compound, space group, system, measured, method, remark, result
Ta₂AlC MAX phase, -, 15 GPa, "Ta2AlC (MAX phase, P63/mmc) at ambient pressure: a = 3.07, c = 13.8 Å; Ta2AlC (P63/mmc) at ambient pressure: density 11.46 g/cm³", DFT-r2SCAN, -, lattice parameter along the a axis 3.012 Å; c lattice constant 13.63 Å; crystallographic density Dx 12.43 g/cm³; mean nearest-neighbour distance 2.301 Å; shortest C–neighbor distance in the first coordination shell 2.146 Å; longest center-to-vertex distance in the C coordination polyhedron 2.146 Å
HgPbSe₂, P-4m2, in the HgPbS₂ lattice, -, DFT-HSE06, -, calculated band gap 0.62 eV
CuAlSTe, I2₁2₁2₁, -, -, WC, doubtful: it includes the strain energy of another functional's geometry, heat of formation -0.51 eV/atom
BaAgPSe4, I-4, on the lattice of BaAgPS4, -, DFT-PBEsol, doubtful: it relaxed to a cell whose proportions differ from the given one's by over 8%, harmonic mean of the directional hole effective masses 1.823 mₑ; median optical excitation energy 4.273 eV
Ag₆Cu, C2/m, under +3.6% shear between [100] and [010], -, DFT-r2SCAN, -, mean nearest-neighbour distance 2.741 Å; shortest Cu–neighbor distance in the first coordination shell 2.721 Å; longest center-to-vertex distance in the Cu coordination polyhedron 2.937 Å
CsUZrTe5, Pmma, +2.25% shear strain between [001] and [010], -, DFT-PBEsol, doubtful, magnetic moment 0.21 μB per atom
MnP-type PdSn, -, -, volume 18.74 Å³/atom (diffraction), DFT-PBEsol, -, volume 19.0 Å^3/atom
Li₄CdN₂, C2/m, -, -, DFT-PBEsol, doubtful: it relaxed to a cell whose proportions differ from the given one's by over 8%, n(193 nm) 1.517; k at 193 nm 1.237; long-wavelength index of refraction (isotropic average) 2.617
SrMgZnF₆, P312, under biaxial strain of -1% in the (0001) plane, -, DFT-r2SCAN, -, total energy per atom referenced to zero strain 1.197 meV per atom; direction-averaged in-plane stress σip (positive for tension) -1.094 GPa
ordered Ta₀.₅Nb₀.₅, I4₁/amd, -, -, r²SCAN+SOC, -, electronic density of states near the Fermi level (within about 0.4 eV) 1.361 states/eV per atom
As4S2TeSeCl4, Cm, -, -, PET-OMat-S+D3(BJ) (machine-learned potential), doubtful: it relaxed to a cell whose proportions differ from the given one's by over 8%, volume 24.0 Å^3/atom
Zn₂Ge₂PAs₃, Amm2, -, -, DFT-PBEsol, -, volume 21.9 Å^3/atom